GGA-PBEsol run on AlGaPSb (R3m) finished: volume = 24.6 Å³/atom
GGA-PBE run on zinc-blende GaAs (F-43m) finished: volume = 24.2 Å³/atom; vs lab value: volume = 22.59 Å³/atom (diffraction)
GGA-PBEsol run on AlB2-type Zn2Sc, under 3 GPa pressure finished: volume = 16.1 Å³/atom
GGA-PBEsol run on TiNaNBr (R3m), under biaxial strain of -1% in the (11-20) plane finished: volume = 15.6 Å³/atom